Computed values

At the r2SCAN level, O4 Ti1 Zr1 (C2) (+3% (001) biaxial strain, out-of-plane dimension fixed) shows a ⟨dNN⟩ of 1.934 angstrom, a shortest O nearest-neighbour distance of 1.846 angstrom and a distance from oxygen to the furthest atom in its first coordination sphere of 2.267 angstrom.
At the PBEsol level, Cu1 N1 Nb3 (Pm-3m) (using the Nb3AuN cell parameters) shows a density of states within about 0.2 eV of the Fermi energy of 0.903 states/eV per atom, a directionally averaged bare plasma frequency of 4.166 eV and a ρ × λ (directional average) of 9.045 10⁻¹⁶ Ω m².
At the PBEsol level, Fr2 Mg1 Te2 (Ibam) shows an E_f of -1.01 eV per atom.
At the HISS level, Al3 Co1 Ru2 (Cmmm) (remark: without LO-TO splitting) shows a highest phonon wavenumber at q = 0 (without LO–TO splitting) of 411 cm⁻¹.
According to r2SCAN+D3(BJ), Cd6 S1 Se5 (P3m1) has a theoretical minimum direct band gap of 1.151 eV.
According to MACE-MPA-0 (machine-learned potential), Cu1 Mo4 Nb1 Pt2 (P-4m2) has a bulk elastic modulus of 226 GPa.
According to r2SCAN+rVV10, CsCl-type CoSi has a density of states within about 0.2 eV of the Fermi energy of 0.512 states/eV per atom, an average electron speed at the Fermi level of 2.583 10⁵ m/s, a spin polarization P close to the Fermi level of -66.61 % and a maximum local spin moment of 0.951 Bohr magnetons.
According to LDA, Fe2 O7 P2 (C2/m) has a maximum local spin moment of 3.726 Bohr magnetons.
At the HSE06 level, Ge2 Mo2 Nb1 Zr1 (P4mm) shows a wavenumber of the lowest-lying optical phonon at the Brillouin zone centre (negative if imaginary) of 109.0 cm⁻¹.
According to PBEsol, As1 Cd2 P3 (C2) (remark: doubtful) has a static εr of 16.6.
According to MACE-MPA-0 (machine-learned potential), cubic GaSb (strained +4.5% in shear between [110] and [001]) (remark: without LO-TO splitting) has a highest phonon wavenumber at q = 0 (without LO–TO splitting) of 202 cm⁻¹. As measured, unstrained GaSb (zinc blende, F-43m) has a highest zone-centre phonon of 225.6 cm⁻¹ (Raman scattering).
According to PET-OMat-S (machine-learned potential), Cu1 Na2 Nb1 S4 (I-42m) has an E_f of -0.87 eV per atom.
At the r2SCAN level, ZnIn2S2Te2 (P1) shows a harmonic average of the effective mass of holes over crystal directions of 0.318 m_0 and a maximum phonon frequency at Γ (simulation cell) of 300.3 cm⁻¹.
At the r2SCAN level, As1 Ga1 N3 Sb3 (P3m1) shows a volumetric mass density of 5.672 g cm⁻³, a ⟨dNN⟩ of 2.207 angstrom, an a-axis length of 3.619 angstrom, a length of lattice vector c of 14.25 angstrom and a mean distance between the Sb site and its first-shell neighbors of 2.348 angstrom.
According to HSE06, Ge1 O8 Si1 Zr2 (I-4m2) (+2% (110) biaxial strain, out-of-plane dimension fixed) has a theoretical minimum direct band gap of 6.424 eV.
At the HSE06 level, CrB-type NiB (uniaxially strained by -4.5% along [010]) shows a theoretical band gap of 0.00 eV. Experiment gives unstrained NiB (Cmcm) a band gap of 0 eV (metallic, no gap).
According to PBEsol, K1 Li1 Rb1 Sb1 (F-43m) has a wavenumber of the lowest-lying optical phonon at the Brillouin zone centre (negative if imaginary) of -84.35 cm⁻¹.
At the PET-OMat-S (machine-learned potential) level, Cr2 Mo3 Ti1 V6 (Immm) shows a polycrystalline transverse sound velocity of 2.067 km/s and a ΘD (elastic) of 290.7 K.
According to optB88-vdW, Hg3 Se4 Te2 Zn3 (Cm) has an E_f of -0.38 eV per atom.
At the r2SCAN level, Cs1 Rb1 Se1 Zn1 (F-43m) (remark: without LO-TO splitting) shows a highest phonon wavenumber at q = 0 (without LO–TO splitting) of 88 cm⁻¹.
According to OFR2, Sn1 Sr4 Te5 (R-3m) has an atomic volume of 35.4 Å³/atom.
According to PBEsol, Br3 Cl3 Cs2 Te1 (Cm) (remark: doubtful: it relaxed to a cell whose proportions differ from the given one's by over 8%) has a harmonic average of the effective mass of holes over crystal directions of 1.542 m_0, a shear modulus (VRH average) of 6.16 GPa, an E_VRH of 15.53 GPa, an isotropic Poisson ratio (VRH) of 0.261 and a polycrystalline P-wave velocity of 2.174 km/s.
According to PBEsol, hcp Fe (biaxially strained by -0.75% in the (11-20) plane) has a wavenumber of the lowest-lying optical phonon at the Brillouin zone centre (negative if imaginary) of 248.7 cm⁻¹.
According to r2SCAN+D3(BJ)-ATM, Pd1 Rh2 Zn3 (P4/mmm) (12 GPa) has an atomic volume of 12.7 Å³/atom.